With GFN1-xTB (tight binding), we obtain for Si₂GeSn (P3m1) (pressurized to 4 GPa) (remark: without LO-TO splitting) a highest-frequency Γ mode without LO–TO splitting of 469 cm-1.
Calculations on SrZrPd₄Ga₄ (P4mm) with PET-OMat-S (machine-learned potential) (remark: without LO-TO splitting) yield a highest-frequency Γ mode without LO–TO splitting of 274 cm-1.
With MACE-MPA-0 (machine-learned potential), we obtain for LiZn7 (P-6m2) (remark: without LO-TO splitting) a highest-frequency Γ mode without LO–TO splitting of 328 cm-1.
Calculations on Co2Si (Fm-3m) with PBEsol (remark: without LO-TO splitting) yield a highest-frequency Γ mode without LO–TO splitting of 434 cm-1.
Calculations on MnFe₂Ni₃ (P4/mmm) with MEAM (force field) (remark: without LO-TO splitting) yield a highest-frequency Γ mode without LO–TO splitting of 267 cm-1.
With SevenNet-0 (machine-learned potential), we obtain for PbSrTi2O6 (P4mm) (remark: without LO-TO splitting) a highest-frequency Γ mode without LO–TO splitting of 770 cm-1.
With CHGNet 0.3.0 (machine-learned potential), we obtain for dhcp La (P63/mmc) (remark: without LO-TO splitting) a highest-frequency Γ mode without LO–TO splitting of 52 cm-1.
With PBE, we obtain for SiGe (Pmma) (+1.8% [010]/[100] shear strain) (remark: without LO-TO splitting) a highest-frequency Γ mode without LO–TO splitting of 467 cm-1. In experiments on Si0.5Ge0.5 (diamond-type random alloy, Fd-3m), the highest zone-centre phonon is 490 cm⁻¹ (film, 300 K, Raman scattering).
Calculations on open-framework silicon (Si24) (-2.25% equibiaxial strain in (001)) with spline MEAM (force field) (remark: without LO-TO splitting) yield a highest-frequency Γ mode without LO–TO splitting of 622 cm-1. As measured, unstrained Si (Fd-3m) has a highest zone-centre phonon of 520 cm⁻¹ (Raman scattering).
With GFN1-xTB (tight binding), we obtain for B4AlP4As (Imm2) (remark: without LO-TO splitting) a highest-frequency Γ mode without LO–TO splitting of 730 cm-1.
With PET-OMat-S (machine-learned potential), we obtain for Fe₆PtMn (P4/mmm) (remark: without LO-TO splitting) a highest-frequency Γ mode without LO–TO splitting of 292 cm-1.
With PET-OMat-S (machine-learned potential), we obtain for TaSi₂C₃ (P3m1) (remark: without LO-TO splitting) a highest-frequency Γ mode without LO–TO splitting of 831 cm-1.